1. trigonal AlGa3N4 in P3m1, +0.8% strain applied along the [0001] axis: PBEsol+D3 volume 11.2 Å³/atom
2. orthorhombic Sn2Zn3Ni3 in Pmm2, +1% strain applied along the [001] axis: DFT (PBE) volume 15.2 Å³/atom
3. orthorhombic Ni2GeSi in Pmc21: DFT (PBEsol) volume 12.5 Å³/atom
4. rhombohedral Bi2Te2Se in R3m, +0.8% strain applied along the [1-100] axis: PBE+D3(BJ) volume 31.7 Å³/atom
5. orthorhombic TiHfSe4 in Cmmm, +1.5% strain applied along the [100] axis: DFT-LDA volume 23.5 Å³/atom
6. tetragonal TiZrN2 in P4/mmm: DFT (PBE) volume 11.0 Å³/atom
7. wurtzite indium arsenide in P63mc, pressure: 1 GPa: DFT (PBE) volume 29.1 Å³/atom; vs experimental value: InAs (F-43m) at ambient pressure: volume 27.79 Å³/atom (diffraction)
8. rhombohedral BaTiO3 in R3m: WC volume 12.8 Å³/atom; vs experimental value: volume 12.83 Å³/atom (diffraction)
9. orthorhombic AlCu3Ag4 in Pmm2: DFT (PBEsol) volume 14.5 Å³/atom
10. monoclinic Cd3Te3O10 in P21: MACE-MPA-0+D3(BJ) (machine-learned potential) volume 14.8 Å³/atom
11. tetragonal Pd3Cu3Sb2 in I-4m2: DFT (PBEsol) volume 15.1 Å³/atom
12. orthorhombic Al3Mg in Cmmm: MACE-MPA-0 (machine-learned potential) volume 17.8 Å³/atom